Simulation summary

calcium trisulfide (CaS3) in Aea2 (constrained to the SrS3 lattice) was studied in PBEsol+D3, where its calculated min. direct gap equals 0.730 eV.
Within GW (G0W0 from HSE06), CdHg2ZnTe4 in P-4m2 ((110)-plane biaxial strain: +1%) is found to have a calculated min. direct gap of 0.825 eV.
RbTlIn2Cl4 in P2/m was studied in evGW0@r2SCAN, where its calculated min. direct gap equals 3.816 eV.
Within HSE, M'-yttrium orthotantalate (+2% (100) biaxial strain, out-of-plane dimension fixed) is found to have a calculated min. direct gap of 6.049 eV. In the lab, unstrained YTaO4 (C2/c) shows a band gap of 5.0 eV (transmittance).
Within AM05, caesium hexafluorobromate (CsBrF6) in R-3m (+2.25% (11-20) biaxial strain, out-of-plane dimension fixed) is found to have a calculated min. direct gap of 4.162 eV.
Ga2AlBP4 in Amm2 (-4.5% strain along the [010] axis, no transverse cell relaxation) was studied in r²SCAN, where its calculated min. direct gap equals 0.962 eV.
Within revM06, ordered InAs0.8Sb0.2 in I-4 is found to have a calculated min. direct gap of 1.563 eV.
Pb3Zn2Se5 in R3m (-1% biaxial strain in the (0001) plane) was studied in HSE, where its calculated min. direct gap equals 1.343 eV.
Within HSE, TiPtSi in F-43m is found to have a calculated min. direct gap of 2.665 eV.
beta-tellurium(VI) oxide was studied in HSE, where its calculated min. direct gap equals 3.015 eV.
CZSiS (Cu2ZnSiS4) in Pmn2_1 ((001)-plane biaxial strain: -1.5%) was studied in HSE, where its calculated min. direct gap equals 2.784 eV. In experiments on unstrained Cu2ZnSiS4 (wurtz-stannite, Pmn21), the smallest direct gap is 3.39 eV (single crystal, E perpendicular to c, extrapolated to 0 K, piezoreflectance).
Li2PbGeS3Se in Cm (+1% biaxial strain in the (010) plane) was studied in HISS, where its calculated min. direct gap equals 3.317 eV.
BaBiSbO6 in P312 was studied in HSE, where its calculated min. direct gap equals 3.378 eV.
Within SCAN0, Ba2YAlO5 in Imma is found to have a calculated min. direct gap of 5.532 eV.
Within HSE, HfO2 in P42/nmc (+1.2% biaxial strain in the (100) plane) is found to have a calculated min. direct gap of 6.392 eV, a strain-induced change in total energy of 2.615 meV atom⁻¹ and a mean biaxial stress (tension positive) of 3.406 GPa. When unstrained HfO2 (phase not stated) is measured, the smallest direct gap is 5.9 eV.
Ga5Al3TeSe7 in P3m1 (-2.25% (0001) biaxial strain, out-of-plane dimension fixed) was studied in HISS+SOC, where its calculated min. direct gap equals 1.414 eV.
Within DD-RSH-CAM, Sr6Bi3IBr2 in C2/m (+4.5% (001) biaxial strain, out-of-plane dimension fixed) is found to have a calculated min. direct gap of 1.707 eV.
ZrTi2Pt3Si3 in P3m1 (+2% biaxial strain in the (0001) plane, other dimensions held) was studied in HSE, where its calculated min. direct gap equals 2.151 eV.
Within GGA-PBEsol, InAl2As3 in I-4m2 is found to have a calculated min. direct gap of 0.986 eV.
Pb2Cd3S3Te2 in R3m was studied in GGA-PBEsol (remark: doubtful: the gap is so narrow that the bands may be crossed or inverted), where its calculated min. direct gap equals 0.029 eV.
Cs4TlF5 in I4 was studied in HSE, where its calculated min. direct gap equals 5.989 eV.
Ca2Na2SeTeF2 in P4mm was studied in r²SCAN, where its calculated min. direct gap equals 2.452 eV.
Within AM05, SnZrCl6 in R-3 is found to have a calculated min. direct gap of 2.315 eV.
Ga6AlAsSb6 in Imm2 (-0.5% uniaxial deformation along [100]) was studied in r2SCAN+SOC, where its calculated min. direct gap equals 0.396 eV.
Within DD-r2SCANH, Mg2Cd2SSe3 in P3m1 is found to have a calculated min. direct gap of 2.941 eV.
Within DD-r2SCANH, In4AlAs5 in I-4 is found to have a calculated min. direct gap of 0.937 eV.
Al6WO12 in R-3 (under an applied pressure of 4 GPa) was studied in HSE, where its calculated min. direct gap equals 4.313 eV.
GaAl3AsSb3 in R3m (+3% uniaxial deformation along [1-100]) was studied in PBEsol0, where its calculated min. direct gap equals 1.241 eV.
CsH2N in P1 was studied in HSE, where its calculated min. direct gap equals 3.249 eV.
Within B3LYP, TiSnS2Te2 in C2 is found to have a calculated min. direct gap of 2.145 eV.
MgZnSSe in Pmm2 ((001)-plane biaxial strain: -1%) was studied in HSE, where its calculated min. direct gap equals 3.157 eV, its strain-induced change in total energy equals 1.067 meV atom⁻¹ and its mean biaxial stress (tension positive) equals -0.710 GPa.
Mg3BN3 in P63/mmc (at 12 GPa) was studied in SCAN0, where its calculated min. direct gap equals 3.647 eV.